First-principles data

Ba6Ca7 (space group R-3m)
functional: DFT-PBEsol
density: 2.79 g/cm³
energy above competing phases: 29 meV/atom
states at Fermi level: 1.13 per eV per atom

Bi2Pt2O7 (space group Fd-3m)
functional: DD-r2SCANH with spin-orbit coupling
calculated band gap: 1.72 eV

Hf4BN2 (space group R-3m)
functional: DFT-r2SCAN
net moment: 0.00 μB per atom

NbRhGe (space group Pnma), (012) surface
functional: r2SCAN+rVV10
surface energy: 2.53 J/m²

ScTe (space group P63/mmc)
functional: DFT-r2SCAN
surface energy of the lowest termination of the easiest face: 0.45 J/m²
work function of the lowest termination of the easiest face: 4.20 eV

Nb, (100) surface plane
functional: r2SCAN+rVV10
work function: 3.66 eV
lab value: work function 4.18 eV ((100) face, field emission)

inverse spinel Ga2MgO4 (space group Imma), ion: O, by: vacancy, directions: 1
functional: a learned potential (on structures that it relaxed and DFT didn't)
migration barrier for O by vacancies along the easiest path, by a learned potential: 1.31 eV

ordered Hg0.2Cd0.8S (space group R3m), Na replacing Cd (Na_Cd)
functional: r2SCAN, against HSE06's band edges
defect's donor level, below the conduction-band bottom: 1.24 eV
defect's deepest level, from the nearer band edge: 0.27 eV
dopant acceptor level above the valence-band top: 0.27 eV

InZn2Zr2 (space group P4/mbm), (221) surface plane
functional: DFT-r2SCAN
surface energy: 1.71 J/m²

CoYSi2 (space group Cmcm), (061) surface plane, ISPIN = 1
functional: DFT-r2SCAN
surface energy: 1.68 J/m²

AuYTe2 (space group P3m1)
functional: r2SCAN+rVV10
volume: 30.4 Å³ per atom

NiYSi2 (space group Cmcm), (131) surface plane, ISPIN = 1
functional: DFT-r2SCAN
surface energy: 1.43 J/m²

VBO4 (space group I-4), (112) surface plane
functional: r2SCAN+rVV10
surface energy: 0.44 J/m²

ordered Mg0.2Hg0.4Cd0.4Te (space group I-4m2), Rb in an interstitial position (Rb_i)
functional: r2SCAN+rVV10
volume that one added Rb atom takes up: 37.2 Å³
change of the cell's net moment with one Rb atom added: 0.00 μB

BiGdSrBaO6 (space group P-1)
functional: r2SCAN+rVV10
remark: the magnetic order is undecided
net moment: 0.00 μB per atom

CaAl4O7 (space group C2/c)
functional: DFT-r2SCAN
density: 2.90 g/cm³
energy above competing phases: 3 meV/atom
cohesive energy: 6.34 eV/atom
lab value: density 2.9 g/cm³ (monoclinic, theoretical density)

LaTaSi3 (space group P63/mmc)
functional: DFT-r2SCAN
volume: 19.4 Å³ per atom

HfSb (space group Cmcm)
functional: DFT-r2SCAN
net moment: 0.00 μB per atom

La2ZnO4 (space group P42/ncm)
functional: DFT-r2SCAN
density: 6.86 g/cm³
energy above competing phases: 56 meV/atom
cohesive energy: 5.99 eV/atom

SnSbTe3 (space group R3m)
functional: r2SCAN+rVV10
density: 6.45 g/cm³
energy above competing phases: 10 meV/atom
cohesive energy: 2.93 eV/atom
states at Fermi level: 0.52 per eV per atom

chalcopyrite MgSiP2 (space group I-42d), start: r²SCAN
functional: GW (G0W0 from r2SCAN)
calculated band gap: 2.31 eV
lab value: band gap 2.34 eV (chalcopyrite, UV-vis-NIR transmittance)

HfCu2Se3 (space group C2/m), (100) surface plane
functional: r2SCAN+rVV10
surface energy: 0.47 J/m²

HfTa3Co2 (space group Fmm2)
functional: DFT-r2SCAN
volume: 15.8 Å³ per atom

Ga3Fe5 (space group Cmmm)
functional: r2SCAN, for its lowest face
surface energy: 1.52 J/m²
work function: 4.65 eV